DFT results

- MoCrB8 (P-1): DFT-PBEsol electronic DOS in a window of about ±0.4 eV centered on the Fermi energy 0.115 states/eV per atom
- Li-Mg compound LiMg$_2$ (R32), (10$\bar{1}$0) surface, 6.3 Å film: PET-MAD-S 1.6 (machine-learned potential) specific surface energy 0.74 J m-2
- BiSb$_3$Se$_6$ (R3m), phosphorus dopant on a selenium site (P$_\text{Se}$) (site 3 of 6), 16.7% P: PBE+D3(BJ) calculated largest eigenvalue gap in the neighborhood of the Fermi level 0.280 eV, calculated gap between the highest occupied and lowest unoccupied levels 0.000 eV
- In$_4$As$_3$Sb (Pmm2): PBEsol+D3(BJ) (remark: doubtful: it includes the strain energy of another functional's geometry) heat of formation -0.06 eV/atom
- scandium aluminum gallium oxide ScAl$_2$GaO$_6$ (R3), neutral hydrogen interstitial (H$_\text{i}$), 40-atom cell, from the pure elements: rev-vdW-DF2 (remark: doubtful: it includes the strain energy of another functional's geometry) defect formation enthalpy ΔH$_f$ 3.16 eV
- GeSSe (P3m1), 2D sheet, 2 layers: SCAN (remark: doubtful) conduction band minimum below the vacuum level 5.57 eV
- C54 TiSi$_2$ (Fddd), (001) surface, 6.4 Å film: DFT-PBE specific surface energy 1.93 J m-2
- Ni-Sn-Bi compound Ni$_3$Sn$_2$Bi$_2$ (C2/m), (110) surface, 11.6 Å film: DFT-r2SCAN calculated bandgap energy 0.00 eV
- RhGe (Pnma), (100) surface, 11.3 Å film: optB88-vdW electronic DOS in a window of about ±0.2 eV centered on the Fermi energy 0.592 states/eV per atom
- corundum-type In$_2$O$_3$ (R$\bar{3}$c), (0001) surface, 4.8 Å film: DFT-r2SCAN conduction band minimum below the vacuum level 4.01 eV [expt.: In2O3 (Ia-3): electron affinity = 4.5 eV]
- Ca2Mg4AsN3 (Cm), neutral As vacancy, 50-atom cell: DFT-PBE average nearest-neighbor outward relaxation at the defect site -0.079 Å, maximum host-atom displacement 0.618 Å
- Zn$_8$Se$_3$STe$_4$ (I$\bar{4}$m2): DFT-PBEsol heat of formation -0.52 eV/atom
- lithium zinc chloride Li$_6$ZnCl$_8$ (Fm$\bar{3}$m), neutral native chlorine interstitial (Cl$_\text{i}$), 30-atom cell, from the pure elements: DFT-PBEsol defect formation enthalpy ΔH$_f$ 2.23 eV
- Mn-Zn compound MnZn (Pm$\bar{3}$m): DFT-PBEsol unit-cell parameter a 2.936 Å [expt.: a = 3.07 Å (diffraction)]
- SnGe3 (P3m1), (11-20) surface, 4.2 Å film, hydrogen-capped: DFT-PBEsol calculated direct band gap 2.775 eV
- Na4Sb4Se7S (R3m): PET-OMat-S (machine-learned potential) heat of formation -0.63 eV/atom
- Pb$_2$SSe (R$\bar{3}$m), (11$\bar{2}$0) surface, 8.5 Å film: DFT-HSE06 ionization potential (IP) 5.02 eV
- hafnium zirconium sulfide HfZrS$_4$ (C2/m), 2D sheet, 2 layers: CHGNet 0.3.0+D3(BJ) (machine-learned potential) cleaving energy 0.37 J m-2
- titanium tin oxide TiSnO$_4$ (P2$_1$/c): DFT-PBE density 6.005 g/cc, ⟨d$_{NN}$⟩ 2.002 Å, unit-cell parameter a 5.039 Å, b 5.033 Å, lattice constant c 5.029 Å, β angle of the conventional unit cell 91.22 degrees
- NbSiC$_2$ (R3m), (11$\bar{2}$0) surface, 6.4 Å film: DFT-r2SCAN calculated bandgap energy 0.15 eV
- Zn2GaAl3O8 (R-3m), Cu substituting for Zn, 1 in 4: PBE+D3(BJ) (remark: doubtful: it includes the strain energy of another functional's geometry) substitution energy 2.54 eV
- Fe-Pd compound FePd (R$\bar{3}$m), neutral palladium-site vacancy (V$_\text{Pd}$), 32-atom cell, Fe-rich: SevenNet-l3i5 (machine-learned potential) defect formation enthalpy ΔH$_f$ 1.41 eV
- D022 TaAl$_3$, (100) surface, 3.8 Å film: DFT-r2SCAN (remark: doubtful) electronic DOS in a window of about ±0.2 eV centered on the Fermi energy 0.853 states/eV per atom
- vanadium niobium carbide VNbC$_2$ (R$\bar{3}$m), (10$\bar{1}$0) surface, 3.5 Å film: BLYP (remark: doubtful: it includes the strain energy of another functional's geometry) specific surface energy 2.05 J m-2
- platinum cobalt oxide PtCoO$_2$ (R$\bar{3}$m): DFT-PBEsol unit-cell parameter a 2.809 Å, lattice constant c 17.72 Å, density 11.77 g/cc, ⟨d$_{NN}$⟩ 1.912 Å, minimum nearest-neighbour distance 1.887 Å [expt.: a = 2.82, c = 17.8 Å (delafossite)]
- Zr$_2$TiS$_3$Se$_3$ (P3m1), bismuth dopant on a zirconium site (Bi$_\text{Zr}$) (site 2 of 2), 1 in 8: SCAN calculated largest eigenvalue gap in the neighborhood of the Fermi level 0.257 eV, calculated gap between the highest occupied and lowest unoccupied levels 0.000 eV
- aluminum nitride AlN, (11$\bar{2}$0) surface, 11.0 Å film: DFT-PBE specific surface energy 2.21 J m-2
- HgMgZn$_4$S$_4$Se$_2$ (Cm): PW91 electron band mass 0.15 m₀
- GeBi$_2$Te$_4$ (R$\bar{3}$m): rVV10 unit-cell parameter a 4.434 Å, lattice constant c 41.83 Å [expt.: a = 4.322 Å (trigonal)]
- TaAsP (C2/m): DFT-r2SCAN minimum nearest-neighbour distance 2.231 Å
- YCN (C2/m), (010) surface, 9.3 Å film: DFT-PBEsol conduction band minimum below the vacuum level 2.66 eV
- tin silicide SnSi$_3$ (P3m1), (11$\bar{2}$0) surface, 6.0 Å film, hydrogen-capped: DFT-PBEsol z$_{max}$ − z$_{min}$ of the non-H nuclei in the slab 4.217 Å, shortest distance between non-H atoms 2.352 Å